Relaxed structures from a DFT study of interstitial C in NbO2 (I41/a)

They can include metastable forms and reference structures, such as a clean host or a free molecule. Learned potentials proposed many of the starting structures, and made any amorphous part.

A periodic cell (CNb32O64, charge +2), relaxed in r2SCAN with forces of up to 0.29 eV/Å left:
97
Lattice="-6.8629 -6.8629 -2.9952 -6.8629 6.8629 -2.9952 0 0 -11.981" pbc="T T T"
O -12.075 0.029 -16.493
Nb -11.839 1.578 -15.146
O -7.309 -5.115 -15.027
O -10.689 -1.784 -15.028
O -7.07 1.961 -14.98
O -9.9 1.703 -14.883
Nb -8.729 -1.635 -14.811
C -6.499 2.75 -13.847
Nb -5.177 -1.721 -13.686
O -8.575 -3.235 -13.572
O -5.122 0.315 -13.593
Nb -5.237 4.612 -13.569
O -8.525 -0.091 -13.487
O -4.033 2.904 -13.464
O -8.849 3.88 -13.487
O -5.155 -3.695 -13.424
Nb -11.971 -1.612 -13.377
O -11.925 0.297 -13.364
Nb -8.457 1.982 -13.335
Nb -8.482 -1.696 -12.157
Nb -1.895 -1.607 -12.113
Nb -5.289 1.77 -12.145
O -6.525 -1.719 -11.996
O -3.851 -1.598 -12.027
O -6.548 5.039 -11.963
O -6.989 -5.175 -11.928
O -10.472 -1.887 -11.899
O -9.945 1.787 -11.893
O -3.16 1.5 -11.79
Nb -8.492 5.194 -11.809
O -7.286 1.618 -11.693
Nb -8.551 -4.972 -10.684
O -5.071 -3.81 -10.481
O -8.724 -0.345 -10.507
O -1.593 -0.339 -10.488
O -5.245 0.315 -10.543
O -5.125 3.123 -10.483
O -8.668 3.628 -10.508
O -8.522 -3.067 -10.441
Nb -5.158 -1.921 -10.399
O -11.983 0.058 -10.426
Nb -1.707 1.607 -10.301
Nb -8.795 1.569 -10.247
O -7.11 -5.106 -9.179
Nb -5.288 1.669 -9.202
O -6.692 -1.625 -9.101
O -3.665 -1.52 -9.059
O -10.663 -1.821 -8.978
O -3.267 1.686 -8.956
O -6.657 5.03 -9.037
O -7.258 1.74 -8.932
Nb -8.725 -1.718 -8.816
O -10.094 1.742 -8.831
Nb -5.186 -5.165 -8.729
Nb -5.182 -1.694 -7.7
Nb -5.167 4.965 -7.663
O -8.638 -0.14 -7.555
O -5.176 0.359 -7.551
Nb -8.138 -5.268 -7.487
O -8.487 -3.245 -7.459
O -12.046 0.235 -7.469
O -5.157 2.97 -7.493
O -8.606 3.805 -7.523
O -1.663 -0.165 -7.411
O -5.159 -3.578 -7.323
Nb -8.615 1.886 -7.229
Nb -5.304 -5.226 -6.108
Nb -1.866 -1.705 -6.131
Nb -8.492 -1.645 -6.118
O -10.545 -1.723 -6.01
O -6.531 -1.557 -6.002
O -3.81 -1.601 -6.001
Nb -4.893 1.554 -6.001
O -2.966 1.681 -5.958
O -6.527 5.024 -5.972
O -10.167 1.737 -5.937
O -7.042 1.713 -5.949
Nb -8.482 5.173 -5.832
O -7.271 -5.124 -5.721
O -5.047 3.048 -4.662
Nb -8.587 1.678 -4.637
O -5.216 -3.789 -4.478
O -8.485 -3.007 -4.515
O -1.564 -0.336 -4.518
O -5.098 0.355 -4.489
Nb -5.185 -1.899 -4.412
O -8.609 -0.272 -4.441
O -8.683 3.683 -4.383
Nb -5.174 5.115 -4.351
O -2.914 1.602 -3.155
O -6.697 -1.651 -3.09
O -3.639 -1.7 -3.099
O -6.689 5.154 -3.075
Nb -4.938 1.854 -3.008
Nb -5.35 -5.289 -2.826
O -1.773 -0.13 -1.535
Nb -2.059 1.969 -1.382

A periodic cell (CNb32O64, charge +1, atomic moments summing to 0.9 μB), relaxed in r2SCAN with forces of up to 0.28 eV/Å left:
97
Lattice="-6.8629 -6.8629 -2.9952 -6.8629 6.8629 -2.9952 0 0 -11.981" pbc="T T T"
O -12.092 0.137 -16.471
O -10.684 -1.694 -15.029
O -10.218 1.686 -14.961
O -7.002 1.73 -14.966
Nb -8.728 4.759 -14.994
Nb -8.767 -1.758 -14.893
Nb -8.606 1.841 -13.729
Nb -5.185 4.979 -13.656
Nb -5.186 -1.586 -13.647
O -5.227 -3.623 -13.487
O -8.561 -3.29 -13.515
O -8.584 -0.221 -13.534
O -12.058 0.337 -13.507
O -5.134 0.338 -13.48
O -5.152 3.055 -13.471
Nb -12.042 -1.649 -13.316
O -8.568 3.781 -13.283
Nb -5.314 -5.175 -12.2
Nb -8.453 -1.738 -12.23
O -7.23 1.67 -12.12
O -3.773 -1.849 -12.037
O -10.473 -1.702 -11.957
O -6.533 -1.706 -11.953
Nb -11.823 1.702 -12.001
O -9.911 1.668 -11.956
O -3.218 1.706 -12.011
O -6.538 5.142 -12.003
O -7.271 -5.147 -11.946
Nb -5.264 1.697 -11.837
Nb -8.464 5.233 -11.769
O -1.737 -0.451 -10.578
O -8.622 -0.385 -10.598
O -5.009 0.116 -10.623
Nb -1.713 1.485 -10.585
O -5.123 3.279 -10.601
O -5.181 -3.809 -10.516
O -8.573 -2.971 -10.467
O -11.991 0.256 -10.499
O -8.631 3.715 -10.493
Nb -8.352 1.701 -10.422
Nb -8.6 -4.911 -10.336
Nb -5.155 -1.809 -10.329
Nb -5.106 1.692 -9.186
O -9.984 1.645 -9.068
O -6.682 -1.761 -8.961
O -3.611 -1.777 -9.047
O -10.614 -1.713 -9.008
Nb -8.697 -1.416 -8.976
O -3.07 1.677 -8.995
O -7.061 -5.097 -8.941
O -7.119 2.499 -8.898
O -6.697 5.199 -8.901
C -7.073 1.068 -8.775
Nb -8.605 -4.932 -7.645
Nb -5.113 -1.598 -7.624
O -11.948 0.344 -7.569
Nb -8.607 1.754 -7.6
Nb -5.122 4.996 -7.638
O -5.054 -3.709 -7.491
O -8.597 -2.991 -7.482
O -1.697 -0.105 -7.474
O -5.088 3.086 -7.468
O -8.698 3.804 -7.466
O -4.955 0.286 -7.417
Nb -11.994 -1.618 -7.332
O -8.713 -0.398 -7.341
Nb -8.444 5.27 -6.212
Nb -5.251 -5.161 -6.114
Nb -1.873 -1.624 -6.111
O -7.192 -5.143 -6.011
O -10.484 -1.77 -5.995
O -6.528 -1.758 -6.048
O -9.966 1.646 -5.994
O -7.238 1.732 -6.002
O -3.246 1.795 -6.026
O -6.518 5.188 -5.983
O -3.788 -1.73 -5.937
Nb -5.288 1.687 -5.862
Nb -11.918 1.687 -5.85
Nb -8.455 -1.73 -5.738
O -8.587 3.787 -4.75
O -5.093 -3.815 -4.558
O -5.161 0.149 -4.575
O -5.137 3.246 -4.586
O -8.569 -3.237 -4.487
O -8.555 -0.252 -4.46
O -1.763 -0.146 -4.518
Nb -5.153 -1.851 -4.321
Nb -8.618 1.842 -4.32
Nb -5.031 1.702 -3.182
O -7.053 -5.211 -3.106
O -6.718 -1.737 -3.064
O -6.721 5.085 -3.066
O -3.637 -1.681 -2.966
O -3.08 1.722 -2.962
O -1.748 -0.424 -1.509
Nb -1.734 1.525 -1.359

A periodic cell (CNb32O64, charge +2), relaxed in r2SCAN with forces of up to 0.35 eV/Å left:
97
Lattice="-6.8629 -6.8629 -2.9952 -6.8629 6.8629 -2.9952 0 0 -11.981" pbc="T T T"
O -11.857 0.487 -16.46
O -7.102 -5.097 -15.029
O -10.729 -1.643 -15.028
O -10.089 1.812 -15.021
Nb -8.772 -1.791 -14.813
Nb -5.17 -1.886 -13.678
Nb -8.54 1.693 -13.696
O -8.566 -3.376 -13.509
O -5.184 0.191 -13.507
O -5.206 3.259 -13.494
O -8.585 3.736 -13.479
O -8.522 -0.237 -13.378
O -11.937 0.201 -13.421
Nb -5.487 5.418 -13.415
O -5.282 -3.836 -13.27
O -3.747 -1.905 -12.152
Nb -8.386 -1.84 -12.158
Nb -5.253 1.725 -12.207
O -3.13 1.612 -12.091
O -9.915 1.74 -12.062
O -7.192 1.796 -11.993
O -7.2 -5.182 -11.942
O -10.341 -1.791 -11.89
O -6.409 -1.714 -11.894
Nb -1.683 -1.601 -11.89
Nb -11.852 1.729 -11.883
O -6.543 4.917 -11.754
Nb -5.247 -5.153 -11.686
O -4.905 3.026 -10.667
Nb -4.838 -1.453 -10.534
O -2.862 -0.495 -10.495
O -8.509 -0.316 -10.498
O -12.003 0.156 -10.533
O -5.225 0.452 -10.492
Nb -1.697 1.207 -10.51
O -8.666 3.753 -10.484
O -5.118 -3.651 -10.442
O -8.493 -3.129 -10.388
C -0.53 -0.461 -10.446
Nb -8.577 1.571 -10.416
Nb -8.582 -5.035 -10.339
Nb -5.103 4.976 -10.253
O -6.449 -1.605 -9.173
O -7.032 -5.293 -9.079
O -10.52 -1.684 -9.065
Nb -1.744 -1.65 -9.099
O -7.024 1.862 -9.065
O -10.112 1.778 -8.99
Nb -5.012 2.013 -8.963
O -6.721 5.094 -8.972
O -3.079 1.648 -8.947
O -3.895 -1.82 -8.817
Nb -8.453 -1.697 -8.794
Nb -8.561 1.786 -7.698
Nb -5.097 4.965 -7.695
Nb -11.779 -1.56 -7.559
O -5.361 -3.645 -7.473
O -8.553 -3.338 -7.492
O -1.773 -0.354 -7.478
O -11.937 0.39 -7.474
O -5.262 0.381 -7.471
O -8.557 3.814 -7.502
Nb -5.476 -1.565 -7.434
O -8.603 -0.1 -7.38
O -5.074 3.011 -7.249
Nb -5.246 -5.208 -6.22
Nb -8.575 -1.741 -6.177
Nb -1.895 -1.757 -6.101
O -7.226 -5.29 -5.968
O -3.879 -1.717 -6.002
O -3.235 1.572 -6.025
O -7.196 1.778 -6.022
O -9.952 1.919 -6.03
O -6.427 5.147 -5.969
O -10.696 -1.645 -5.935
Nb -8.433 5.07 -5.887
O -6.59 -1.678 -5.785
Nb -5.279 1.643 -5.712
O -5.239 -3.84 -4.679
Nb -1.681 1.566 -4.662
O -8.667 -3.146 -4.533
O -1.706 -0.433 -4.509
O -8.667 -0.328 -4.55
O -4.999 3.167 -4.503
O -8.466 3.755 -4.472
Nb -8.528 -5.061 -4.391
O -5.131 0.199 -4.395
Nb -8.59 1.562 -4.393
Nb -5.179 -1.887 -4.238
O -6.43 5.04 -3.202
O -7.023 1.74 -3.107
Nb -5.017 -4.851 -2.962
O -3.542 -1.777 -2.997
O -6.79 -1.746 -3.047
O -3.032 1.634 -3.005
Nb -4.977 1.737 -2.913
O -1.67 -0.337 -1.556

A periodic cell (CNb64O128, charge +4), relaxed in r2SCAN with forces of up to 0.17 eV/Å left:
193
Lattice="6.8629 6.8629 8.9857 -6.8629 6.8629 8.9857 0 -13.7257 5.9905" pbc="T T T"
O -0.3 1.61 2.934
O -0.368 -5.152 2.961
O 0.372 -1.612 2.967
Nb 1.742 1.832 3.045
Nb -1.823 1.831 4.208
O -1.654 -3.248 4.414
O 1.749 0.297 4.385
O -1.789 -0.165 4.535
O 0.964 3.126 4.509
C 2.42 3.176 4.624
Nb 1.721 -1.661 4.702
Nb 1.835 -5.096 5.807
Nb -1.85 -1.731 5.829
O -3.15 1.732 5.933
Nb 1.647 1.709 5.897
O -0.209 -12.005 5.957
O 0.267 -8.616 5.952
O -0.427 1.587 5.988
O -0.163 -5.079 6.061
O 0.172 -1.651 6.082
O 3.747 1.493 6.152
Nb -1.731 -4.98 7.317
Nb -1.828 1.57 7.335
O 1.69 -6.524 7.417
Nb 1.731 -1.818 7.369
O 5.108 3.589 7.37
Nb 1.734 5.342 7.412
O -1.691 -10.14 7.463
Nb 1.724 -8.432 7.514
O -1.7 -7.03 7.48
O 1.741 -3.744 7.524
O -1.721 -3.051 7.52
O -1.776 -0.348 7.513
O 1.674 0.327 7.544
O 1.643 3.113 7.469
O -1.653 3.636 7.475
Nb -5.135 5.242 7.683
Nb -1.7 -8.585 8.747
Nb -5.095 1.746 8.775
Nb 5.056 5.1 8.801
Nb -1.584 5.161 8.794
O -3.106 -5.164 8.936
O -0.34 -5.166 8.928
O 3.592 -5.191 8.904
O -3.612 -1.715 8.936
O -0.415 1.709 8.926
Nb 1.54 1.745 8.883
O -3.12 1.775 8.927
O 0.393 5.112 8.947
O 3.072 5.053 8.932
O 0.25 -8.56 8.988
O 0.37 -1.645 8.976
O 3.095 -1.626 8.981
O 3.603 1.728 9
O -3.588 5.223 9.04
Nb 1.58 -5.137 9.142
Nb -1.568 -1.693 9.14
Nb 1.753 -8.597 10.303
Nb -5.141 -1.568 10.309
O -1.65 -7.224 10.423
O 1.74 -3.564 10.377
O -1.72 -3.251 10.413
O -1.765 -0.145 10.421
Nb 5.103 1.88 10.375
O 1.711 3.032 10.449
O -1.74 3.816 10.417
Nb -5.124 5.03 10.38
O 1.736 6.968 10.413
O -5.107 7.199 10.437
O -1.707 -9.984 10.508
O 5.175 -3.261 10.539
O 5.171 -0.166 10.515
O -5.132 0.363 10.451
O 1.694 0.383 10.452
O -5.124 3.119 10.48
O 5.132 3.816 10.52
O -1.589 6.536 10.47
O 5.063 6.471 10.453
O 1.789 -6.608 10.586
Nb -1.739 -5.289 10.571
Nb -1.742 1.89 10.628
Nb 1.719 -1.571 10.655
Nb 1.742 5.024 10.662
Nb -5.328 -5.143 11.803
Nb -1.849 -1.697 11.797
Nb 5.301 -1.702 11.812
O -3.024 8.458 11.833
Nb 1.498 8.554 11.798
O -3.302 -5.178 11.946
O -0.172 -5.085 11.934
Nb 1.863 -5.042 11.861
O -3.28 1.745 11.909
O -0.191 1.731 11.913
O 0.182 5.066 11.925
O 3.602 8.601 11.875
O -3.715 -8.535 12.025
O 0.355 -8.523 12.012
O 3.797 -5.107 11.997
O -6.462 -1.7 12.027
O -3.808 -1.718 12.01
O 0.152 -1.7 12.039
O 3.281 -1.676 12.025
O 3.753 1.704 11.995
O 3.267 5.101 11.974
O -3.766 5.2 11.966
Nb -1.775 -8.555 12.071
O 3.136 -8.455 12.081
Nb -5.305 1.7 12.103
Nb -1.835 5.164 12.133
Nb 5.31 5.178 12.134
Nb 1.82 1.707 12.167
O -0.457 8.653 12.225
Nb -1.736 -5.001 13.189
Nb 1.726 -1.83 13.31
Nb -1.746 1.618 13.292
O -5.17 3.277 13.341
Nb 1.721 5.263 13.316
O 5.168 -3.072 13.446
O 5.105 -7.063 13.454
O -1.664 -7.028 13.492
O -5.148 -6.506 13.5
O 1.711 -6.476 13.488
O -5.129 -3.805 13.487
O 1.734 -3.758 13.546
O -1.773 -3.068 13.465
O -1.769 -0.325 13.48
O 5.212 -0.337 13.462
O -5.139 0.193 13.468
O 1.686 3.247 13.55
O -1.745 3.635 13.547
O -1.719 6.713 13.454
O 1.687 7.209 13.479
Nb -2.121 8.767 13.518
O 1.706 9.926 13.479
Nb 5.154 -5.009 13.633
Nb -5.135 -1.837 13.615
O 1.694 0.185 13.568
Nb 5.161 1.598 13.651
O -0.345 -5.106 14.744
Nb -1.558 5.194 14.812
O 3.64 -5.117 14.944
Nb 1.542 1.719 14.857
O -0.449 8.591 14.918
Nb -4.911 -5.183 15.048
O -3.005 -5.159 14.972
O -3.692 -1.745 14.953
O 0.365 -1.707 14.977
O 3.099 -1.702 14.968
O -0.39 1.735 14.96
O 3.604 1.724 14.978
O -3.108 1.753 14.979
O 3.084 5.131 14.979
O 0.371 5.177 14.999
O -3.6 5.252 15.046
Nb -1.554 -1.712 15.059
Nb 5.024 -1.71 15.093
Nb 1.466 8.569 15.066
Nb 1.583 -5.132 15.192
O -1.71 -0.161 16.346
O 1.734 10.134 16.333
Nb -1.352 -5.276 16.443
Nb 5.137 -5.326 16.365
O -5.125 -3.701 16.388
O -1.711 -3.253 16.447
O -1.746 3.819 16.438
O 1.756 7.064 16.403
O 1.669 -3.555 16.476
O 1.707 0.346 16.468
O 1.728 3.07 16.468
O -1.637 6.519 16.487
Nb 1.754 -1.582 16.649
Nb -1.735 1.884 16.601
Nb 1.727 5.005 16.619
Nb -1.692 8.433 16.697
Nb -1.689 -1.674 17.727
O -0.182 1.719 17.876
O 0.185 5.151 17.905
O -3.635 -1.544 17.954
O 0.174 12.019 18.047
O 0.229 -1.694 18.098
O 3.244 -1.721 18.117
Nb 1.823 1.718 18.148
Nb -1.835 5.151 18.133
O -0.172 8.654 18.13
Nb -1.723 1.592 19.279
O -1.758 -3.046 19.442
Nb 1.735 -1.863 19.407
O -1.71 -0.33 19.482
O 1.685 0.173 19.511
O 1.67 3.272 19.508
O 0.334 -1.69 21.01
O -0.4 1.686 21.004
Nb -1.607 -1.705 21.07

A periodic cell (CNb64O128, charge +3, atomic moments summing to 0.9 μB), relaxed in r2SCAN:
193
Lattice="6.8629 6.8629 8.9857 -6.8629 6.8629 8.9857 0 -13.7257 5.9905" pbc="T T T"
O 0.274 -1.977 2.858
O -0.388 -5.146 3.022
O -0.303 1.817 2.954
Nb 1.78 1.581 3.085
Nb -1.776 1.87 4.235
Nb 1.719 -1.789 4.431
O 1.747 3.097 4.367
O -1.733 -3.261 4.498
C 1.08 0.184 4.533
O -1.677 -0.133 4.605
O 2.537 0.246 4.564
O 0.12 -8.617 5.917
Nb -1.801 -1.723 5.891
Nb 1.667 1.675 5.927
O -0.169 -11.984 5.978
Nb 1.806 -5.563 5.983
O -0.181 -5.19 5.977
O -3.113 1.73 5.954
O -0.429 1.886 6.012
O 0.276 -1.907 6.102
O 3.739 1.904 6.119
Nb 1.716 -8.525 7.288
Nb -1.728 -5.013 7.316
Nb 1.717 5.217 7.331
Nb 1.728 -1.999 7.395
O 1.7 0.229 7.442
Nb -1.792 1.601 7.377
O 1.722 -3.899 7.475
O -1.724 -3.081 7.549
O -1.657 -0.334 7.52
O 1.62 3.146 7.543
Nb -5.122 5.286 7.492
O -1.792 -10.138 7.553
O -1.704 -7.043 7.564
O -1.825 3.655 7.584
O 1.678 -6.566 7.698
Nb -5.079 1.701 8.744
Nb -1.563 -8.595 8.844
Nb 1.535 1.66 8.814
O -3.597 -1.689 8.947
O 0.398 -1.717 8.946
O 3.15 5.074 8.933
Nb 5.085 5.14 8.902
O -3.782 5.205 8.948
Nb -1.607 5.181 8.89
O 0.362 -8.644 9.01
O -3.105 -5.125 8.956
O -0.365 -5.132 8.954
O 3.562 -5.132 8.951
O 3.051 -1.704 8.963
O -3.11 1.697 8.951
O -0.411 1.716 8.955
O 3.572 1.726 9.026
O 0.317 5.125 8.973
Nb 1.551 -5.135 9.249
Nb -1.576 -1.711 9.167
Nb -5.154 -1.585 10.322
O -5.11 3.182 10.348
O -1.708 -0.15 10.43
Nb 5.102 1.868 10.358
O 1.694 3.022 10.394
O -1.779 3.798 10.448
O 1.736 6.946 10.421
O -5.086 7.236 10.395
O -1.79 -9.952 10.548
O -1.709 -7.226 10.475
O 1.722 -6.689 10.488
O 1.714 -3.574 10.525
O -1.687 -3.251 10.465
O 5.109 -3.256 10.54
O -5.147 0.382 10.484
O 1.665 0.383 10.457
O 5.143 3.801 10.531
Nb -5.147 5.259 10.545
Nb 1.726 -8.66 10.641
Nb -1.74 -5.296 10.584
O 5.119 -0.166 10.554
Nb 1.752 4.976 10.601
O -1.726 6.541 10.551
O 5.23 6.5 10.552
Nb 1.706 -1.565 10.667
Nb -1.772 1.868 10.655
Nb -5.329 -5.122 11.772
Nb -1.851 -1.694 11.828
Nb 5.3 -1.712 11.841
Nb -5.339 1.909 11.823
Nb 1.582 8.545 11.771
O 0.163 -8.621 11.924
Nb 1.846 -5.15 11.908
O -3.307 -5.125 11.939
O -0.208 1.777 11.922
O -3.685 5.034 11.887
O 0.204 5.078 11.885
O 3.277 5.11 11.914
O 3.655 8.543 11.929
O -3.002 8.645 11.946
O 3.275 -8.669 11.956
O -3.779 -8.533 11.965
O -0.188 -5.185 11.99
O 3.78 -5.183 12.022
O -3.779 -1.682 11.983
O 3.243 -1.672 12.024
O -3.294 1.74 12.015
O 3.735 1.741 11.97
O 0.174 -1.682 12.059
Nb 1.801 1.754 12.14
Nb -1.804 -8.549 12.177
Nb -1.729 5.128 12.213
Nb 5.223 5.165 12.222
O -0.344 8.56 12.24
Nb -1.759 -4.995 13.221
O -5.179 0.358 13.22
Nb 1.723 -1.86 13.337
Nb -1.746 1.578 13.32
Nb 1.743 5.254 13.308
O -5.133 -3.695 13.417
O 5.184 -7.049 13.479
O 1.715 -6.587 13.513
O -5.125 -6.432 13.504
O 1.718 -3.798 13.525
O -1.7 -3.077 13.474
O 5.096 -3.07 13.46
O 5.127 -0.357 13.474
O -1.72 -0.347 13.511
O 1.694 0.202 13.483
O -5.224 3.011 13.459
O -1.727 6.684 13.515
O 1.727 7.187 13.48
O 1.725 9.936 13.467
O -1.808 -7.02 13.562
Nb 5.15 -4.991 13.637
Nb 5.094 1.564 13.643
O 1.695 3.268 13.581
O -1.724 3.598 13.596
Nb -1.893 8.76 13.563
Nb -5.138 -1.589 13.666
O -0.375 -5.176 14.778
Nb 1.53 1.704 14.822
Nb -4.931 -4.932 14.881
O -3.548 -1.805 14.931
O 0.378 -1.685 14.945
O 3.074 -1.667 14.947
Nb -1.577 5.155 14.878
O 3.625 -5.18 14.953
O -3.012 -5.092 15.034
O -3.163 1.672 14.955
O -0.398 1.709 15.015
O 3.576 1.697 15.037
O -3.733 5.025 15.018
O 3.123 5.138 14.979
O 0.345 5.161 14.979
O -0.375 8.566 14.988
Nb -1.569 -1.734 15.138
Nb 1.589 8.582 15.054
Nb 1.575 -5.178 15.175
Nb 5.016 -1.72 15.167
Nb 5.164 -5.285 16.303
O 1.749 7.04 16.333
O 1.694 -3.579 16.439
O -1.755 -0.173 16.397
O 1.701 3.085 16.442
O 1.718 10.123 16.4
Nb -1.387 -5.268 16.487
O -5.141 -3.781 16.467
O -1.61 -3.259 16.531
O 1.684 0.367 16.471
O -1.771 3.797 16.48
O -1.804 6.531 16.454
O -1.564 10.484 16.48
Nb 1.728 -1.585 16.608
Nb -1.768 1.846 16.629
Nb 1.729 5.015 16.624
Nb -1.735 8.457 16.695
Nb -1.848 -1.682 17.818
O -0.212 1.76 17.916
O 0.153 5.2 17.889
O 0.347 12.067 17.941
O -3.775 -1.746 17.973
O 0.182 -1.665 18.003
O 3.258 -1.694 18.006
Nb 1.822 1.721 18.096
O -0.189 8.574 18.063
Nb -1.838 5.159 18.157
Nb 1.722 -1.85 19.27
Nb -1.75 1.578 19.299
O -1.656 -3.052 19.467
O -1.727 -0.345 19.525
O 1.689 0.19 19.48
O 1.672 3.284 19.471
O 0.372 -1.674 20.964
O -0.395 1.731 20.992
O 0.362 5.169 20.984
Nb -1.604 -1.707 21.167

A periodic cell (CNb64O128, charge +2), relaxed in r2SCAN:
193
Lattice="6.8629 6.8629 8.9857 -6.8629 6.8629 8.9857 0 -13.7257 5.9905" pbc="T T T"
O 0.37 -1.827 2.915
O -0.295 1.892 2.923
O -0.368 -5.165 2.969
Nb 1.784 1.684 3.065
Nb -1.769 1.868 4.225
O -1.699 -3.26 4.436
C 1.092 0.264 4.372
O 2.563 0.308 4.479
O 1.78 3.119 4.459
O -1.696 -0.132 4.552
Nb 1.726 -1.677 4.716
Nb 1.841 -5.172 5.812
Nb -1.798 -1.723 5.838
O -0.182 -12.015 5.948
O 0.186 -8.657 5.94
Nb 1.698 1.617 5.922
O -3.118 1.722 5.957
O -0.403 1.828 5.999
O -0.163 -5.141 6.061
O 3.774 1.843 6.121
O 0.179 -1.839 6.152
Nb -1.732 -4.995 7.314
Nb -1.776 1.587 7.348
Nb 1.711 -8.492 7.382
Nb 1.752 -1.861 7.387
Nb 1.733 5.252 7.373
O 1.701 -6.577 7.476
O 1.767 -3.798 7.504
O -1.752 -3.077 7.544
O -1.694 -0.333 7.511
O 1.716 0.266 7.528
O 1.642 3.136 7.501
O -1.695 -7.033 7.564
O -1.753 3.643 7.559
Nb -5.125 5.231 7.66
Nb -1.561 -8.597 8.827
Nb -5.065 1.692 8.783
Nb 5.046 5.133 8.837
Nb -1.557 5.183 8.837
O 3.598 -5.173 8.918
O -0.352 -5.149 8.938
O -3.593 -1.7 8.949
O -3.101 1.717 8.938
O -0.396 1.701 8.941
Nb 1.552 1.744 8.862
O 0.382 -8.674 9.042
O -3.096 -5.149 8.961
O 0.387 -1.678 8.982
O 3.108 -1.673 9.006
O 3.605 1.708 9.003
O 0.379 5.119 9.019
O 3.111 5.059 8.992
O -3.598 5.251 9.048
Nb 1.573 -5.125 9.127
Nb -1.554 -1.711 9.15
Nb -5.133 -1.596 10.316
O 1.745 -6.678 10.395
O 1.722 -3.589 10.433
O -1.681 -3.26 10.44
O -1.727 -0.158 10.431
Nb 5.121 1.874 10.37
O 1.72 3.019 10.439
O -5.099 3.066 10.45
O -1.741 3.801 10.436
Nb -5.117 4.977 10.365
O 1.764 6.96 10.425
O -5.074 7.185 10.444
O -1.763 -9.96 10.547
O -1.662 -7.231 10.467
O 5.155 -3.273 10.549
O 5.157 -0.175 10.535
O -5.125 0.334 10.47
O 1.691 0.369 10.455
O 5.147 3.799 10.522
O 5.147 6.513 10.522
O -1.647 6.56 10.547
Nb -1.727 -5.3 10.577
Nb -1.737 1.875 10.64
Nb 1.741 -8.619 10.697
Nb 1.726 -1.573 10.674
Nb 1.754 5.004 10.667
Nb -5.317 -5.171 11.79
Nb 1.86 -5.146 11.825
Nb -1.84 -1.703 11.813
Nb 5.322 -1.712 11.83
Nb 1.591 8.555 11.773
O -3.29 -5.184 11.945
O -3.272 1.734 11.933
O -0.182 1.735 11.918
O 0.193 5.071 11.942
O 3.657 8.59 11.908
O -2.985 8.684 11.892
O 3.28 -8.674 11.995
O 0.187 -8.627 11.968
O -3.777 -8.544 11.976
O -0.162 -5.158 11.962
O 3.787 -5.161 12.001
O -3.774 -1.743 11.998
O 3.276 -1.7 12.024
O 3.763 1.703 11.983
O -3.766 5.093 11.966
O 3.292 5.098 11.968
O 0.175 -1.719 12.056
Nb -5.302 1.683 12.111
Nb -1.843 -8.553 12.159
Nb 1.832 1.702 12.159
Nb -1.829 5.131 12.157
Nb 5.331 5.17 12.157
O -0.332 8.605 12.234
Nb -1.728 -4.987 13.204
Nb 1.74 -1.881 13.331
Nb -1.727 1.588 13.302
Nb 1.748 5.253 13.33
O -5.137 0.147 13.426
O -5.219 3.211 13.413
O -1.713 -7.007 13.528
O 5.137 -7.046 13.461
O 1.736 -6.555 13.482
O -5.13 -6.514 13.502
O -5.108 -3.831 13.479
O 1.74 -3.814 13.489
O -1.735 -3.069 13.492
O 5.138 -3.069 13.465
O -1.742 -0.344 13.501
O 5.186 -0.345 13.467
O 1.706 0.166 13.52
O -1.677 6.694 13.471
O 1.749 7.196 13.471
Nb -1.919 8.749 13.524
O 1.752 9.91 13.478
Nb 5.161 -4.99 13.626
O 1.707 3.238 13.552
O -1.694 3.599 13.565
Nb -5.122 -1.848 13.657
Nb 5.154 1.587 13.651
O -0.342 -5.141 14.759
Nb 1.55 1.688 14.829
Nb -1.559 5.166 14.828
O 3.646 -5.153 14.941
Nb -4.897 -5.159 15.026
O -2.985 -5.14 15.004
O -3.608 -1.782 14.988
O 0.382 -1.703 14.958
O 3.1 -1.688 14.954
O -3.097 1.721 14.981
O -0.38 1.689 14.985
O 3.601 1.685 14.995
O 3.119 5.121 14.991
O 0.385 5.159 15.003
O -0.36 8.564 14.962
Nb -1.544 -1.717 15.123
O -3.572 5.131 15.096
Nb 1.565 8.554 15.067
Nb 1.6 -5.171 15.161
Nb 5.031 -1.691 15.156
Nb 5.168 -5.291 16.326
O -5.136 -3.772 16.394
O 1.712 -3.576 16.414
O -1.732 -0.175 16.407
O 1.728 3.05 16.448
O 1.779 7.03 16.386
O 1.753 10.108 16.383
Nb -1.342 -5.264 16.472
O -1.62 -3.25 16.489
O 5.078 -3.254 16.485
O 1.717 0.345 16.466
O -1.696 3.801 16.468
O -1.689 6.535 16.464
O -1.578 10.468 16.451
Nb 1.748 -1.595 16.643
Nb -1.727 1.87 16.614
Nb 1.748 4.981 16.621
Nb -1.691 8.446 16.697
Nb -1.829 -1.691 17.802
O -0.182 1.713 17.905
O 0.192 5.173 17.895
O -3.772 -1.779 17.989
O 0.191 -1.7 18.03
O 3.28 -1.711 18.043
Nb 1.835 1.701 18.125
O -0.161 8.589 18.102
O 0.209 12.08 18.055
Nb -1.816 5.145 18.151
Nb 1.737 -1.881 19.317
Nb -1.729 1.576 19.285
O -1.67 -3.065 19.469
O -1.735 -0.352 19.506
O 1.699 0.163 19.486
O 1.677 3.25 19.509
O 0.395 -1.698 20.959
O -0.386 1.683 20.994
O 0.393 5.131 21.003
Nb -1.54 -1.709 21.144
